Computed values

Compound  Space group  Case  Theory  Remark  Result  experiment
Y₃GaO  Cmcm, no. 63  -  WC  -  DOS near E_F (about ±0.4 eV) 0.750 states/eV per atom  -
MnNi  Pmma, no. 51  -  MEAM (force field)  -  average volume per atom 11.7 Å³/atom  MnNi (P4/mmm): volume = 11.89 Å³/atom (diffraction)
CuSO₄  -  nanosheet  DFT-HSE06  -  EA 5.59 eV  -
Cu₂ZnSiSTe₃  Cm, no. 8  substitutional selenium impurity at the tellurium site (site 1 of 2), 1 in 12  DFT-r2SCAN  -  cell length a 8.105 angstrom; unit-cell parameter b 8.217 angstrom; unit cell dimension c 6.978 angstrom; average nearest-neighbor distance at the 4-coordinate dopant site 2.471 angstrom; relative change in volume per atom -1.302 %  -
D022 TaPd₃  -  substitutional rhenium impurity at the palladium site (site 1 of 2), 1 in 27  TM  -  DOS near E_F (about ±0.4 eV) 0.464 states/eV per atom  -
Fe₃Co  Cmmm, no. 65  -  DFT-PBEsol  -  DOS near E_F (about ±0.4 eV) 0.734 states/eV per atom; spin polarization around the Fermi energy 6.48 %; largest local spin magnetic moment μ_spin 2.582 μ_B  -
ZrTi₃Se₈  R3̄m, no. 166  nanosheet, 1 layer  HSE06+D3(BJ)  doubtful  EA 5.21 eV  -
Ag₂Cu₃Al₈  Cmmm, no. 65  (1 1 0) surface, 13.7 Å film  OFR2  doubtful: it includes the strain energy of another functional's geometry  surface energy per unit area 1.10 J/m^2  -
UCu₂As₂  P3̄m1, no. 164  neutral antisite arsenic on the copper sublattice, 30-atom cell, from the pure elements  SevenNet-0 (machine-learned potential)  -  energy of formation 0.44 eV  -
BaSr4Au2O8  I4/mmm  -  DFT-HSE06  -  calculated band gap 3.03 eV  -
ZrGeO₄  I4₁/amd, no. 141  -  rigid-ion Morse (force field)  -  polycrystalline shear modulus in the Voigt-Reuss-Hill approximation 73.38 GPa; Young's modulus (Voigt–Reuss–Hill average) 199.3 GPa; elastic modulus C11 426.9 GPa; elastic modulus C12 164.8 GPa; elastic modulus C13 132.4 GPa; elastic modulus C33 394.2 GPa  -
Mg₂Ga₂S₂Se₃  P3̄m1, no. 164  -  PET-OMat-S+D3(BJ) (machine-learned potential)  -  polycrystalline shear modulus in the Voigt-Reuss-Hill approximation 21.61 GPa; Young's modulus (Voigt–Reuss–Hill average) 54.80 GPa; elastic modulus C11 96.22 GPa; elastic modulus C12 34.05 GPa; elastic modulus C13 15.23 GPa; elastic modulus C33 53.61 GPa  -